Within optB88-vdW, VPd₃ in Pm-3m, No. 221 (+2.4% biaxial strain in the (111) plane) (remark: not the ground state) is found to have a density of states N(E) averaged over approximately E_F ± 0.2 eV of 1.277 states/eV per atom, an average band velocity magnitude at E_F of 2.144 10⁵ m/s, a spin polarization P close to the Fermi level of 84.75 %, a largest single-site spin moment (m_max) of 1.416 μB, a total energy per atom referenced to zero strain of 16.96 meV/atom and an average of the two in-plane principal stresses (tension taken as positive) of 7.419 GPa.
Zn₂SnO₄ (dizinc stannate) in Cmmm, No. 65 was studied in DFT (PBEsol), where its E_f equals -1.55 eV/atom.
LaMn₂O₆ in P-31m, No. 162 was studied in r2SCAN meta-GGA, where its elastic constant C13 equals 101.3 GPa, its elastic constant C33 equals 200.0 GPa, its elastic constant C44 equals 44.55 GPa, its largest single-site spin moment (m_max) equals 2.251 μB, its Hill-averaged Poisson ratio equals 0.356 and its polycrystalline longitudinal sound velocity equals 6.491 km s⁻¹.
BaTe in Pm-3m (at 3 GPa) was studied in PBEsol+D3(BJ), where its V/N equals 32.7 Å³ per atom. When BaTe (Fm-3m) at ambient pressure is measured, the volume is 42.62 Å³/atom (diffraction).